Computed values

orthorhombic tin selenide (space group Pnma) | GW (G₀W₀@PBE) | calculated E<sub>g</sub> 0.76 eV; vs lab value: band gap = 0.9 eV (orthorhombic GeS type)
SnVAs<sub>2</sub>Cl<sub>2</sub> (space group P2/m), at a pressure of 1.5 GPa | rVV10 | volume 22.1 Å^3/atom
ZrTiO<sub>4</sub> (zirconium titanate) (space group Pmn2<sub>1</sub>), (001) biaxial strain, ε = -1% | GGA-PBE | volume 19.2 Å^3/atom
B<sub>2</sub>NP (space group P-6m2) | MACE-MPA-0+D3(BJ) (machine-learned potential) (remark: without LO-TO splitting) | maximum zone-center phonon frequency (no LO-TO splitting) 1306 cm^-1
ScInYN3 (space group P-3m1), +1.5% biaxial strain in the (0001) plane | GGA-PBE | m<sub>e</sub>* 0.37 mₑ
chalcopyrite zinc silicon arsenide, (100) biaxial strain, ε = -3% | GGA-PBEsol | m<sub>e</sub>* 0.34 mₑ
HfTiO<sub>4</sub> (hafnium titanate) (space group P2/c), (001) biaxial strain, ε = +0.8% | GGA-PBE | E(ε) − E(0) 1.441 meV/atom | mean biaxial stress (tension positive) 2.516 GPa
SnBaO<sub>2</sub>Se (space group P4/mmm) | MACE-MPA-0 (machine-learned potential) | Voigt–Reuss–Hill shear modulus 42.56 GPa | VRH-averaged elastic modulus E 107.3 GPa | C<sub>11</sub> 147.3 GPa | C<sub>12</sub> 76.93 GPa | C<sub>13</sub> 26.27 GPa | C<sub>33</sub> 129.7 GPa
Cu<sub>2</sub>SSe (space group P3m1) | GGA-PBE | formation enthalpy -0.17 eV atom⁻¹
GeSi<sub>3</sub>O<sub>8</sub> (space group Immm), (010) biaxial strain, ε = +3% | r2SCAN meta-GGA | harmonic average of the effective mass of holes over crystal directions 1.301 mₑ | E(ε) − E(0) 33.83 meV/atom | mean biaxial stress (tension positive) 20.82 GPa
austenite (iron) | PET-OMat-S (machine-learned potential) (remark: not the ground state) | volume 10.3 Å^3/atom; vs lab value: volume = 11.58 Å³/atom (diffraction)
GaAl3O6 (space group R3), +3% uniaxial strain along [0001] | PET-OMAD-S (machine-learned potential) | volume 9.0 Å^3/atom
Al<sub>2</sub>TeSe (space group R3m) | PBE+D3(BJ) | formation enthalpy -0.44 eV atom⁻¹
CuNiTi<sub>2</sub> (space group P2<sub>1</sub>/m) | PET-OMat-S (machine-learned potential) | compression modulus 136 GPa
NbHfSe<sub>4</sub> (space group P2/m), at a pressure of 1 GPa | r2SCAN+D3(BJ) | electronic density of states near the Fermi level (within about 0.2 eV) 0.400 states/eV per atom
ZrO<sub>2</sub> (zirconia) (space group I4<sub>1</sub>/amd), same cell size and shape as TiO<sub>2</sub> | HSE06 hybrid DFT | calculated lowest direct bandgap 5.723 eV; vs lab value: unstrained ZrO2 (monoclinic, P21/c): smallest direct gap = 5.3 eV (electron energy loss spectroscopy)
cuprite cuprous oxide, (110) biaxial strain, ε = -1.2% | r2SCAN meta-GGA | m<sub>e</sub>* 0.94 mₑ; vs lab value: unstrained Cu2O (Pn-3m): electron mass = 0.96 m_e
HfS (hafnium monosulfide) (space group P6<sub>3</sub>mc) | GGA-PBE | volume 20.8 Å^3/atom
HfZrO<sub>4</sub> (space group P-4m2) | SevenNet-l3i5 (machine-learned potential) | volume 11.5 Å^3/atom
tetragonal BaTiO3 (space group P4mm), -3% biaxial strain in the (100) plane | DFT-LDA (remark: doubtful) | m<sub>e</sub>* 0.52 mₑ; vs lab value: unstrained BaTiO3 (P4mm): electron mass = 6.5 m_e
Ti<sub>3</sub>HfN<sub>4</sub> (space group R-3m), ε_[0001] = -1%, uniaxial | GGA-PBEsol | electronic density of states near the Fermi level (within about 0.2 eV) 0.371 states/eV per atom | E(ε) − E(0) 1.251 meV/atom | uniaxial stress σ (positive in tension) -3.959 GPa
AlHf<sub>6</sub>SiC<sub>4</sub> (space group P-6m2) | PET-OMat-S (machine-learned potential) | lowest ω<sub>opt</sub>(Γ) (< 0 if imaginary) 42.93 cm^-1
Sn<sub>2</sub>GeS<sub>3</sub> (space group P-3m1) | GGA-PBE | formation enthalpy -0.32 eV atom⁻¹
TiMoB<sub>2</sub> (space group I4<sub>1</sub>md) | SevenNet-0 (machine-learned potential) | Voigt–Reuss–Hill shear modulus 101.2 GPa | VRH-averaged elastic modulus E 268.3 GPa | C<sub>11</sub> 366.6 GPa | C<sub>12</sub> 195.8 GPa | C<sub>13</sub> 194.0 GPa | C<sub>33</sub> 409.9 GPa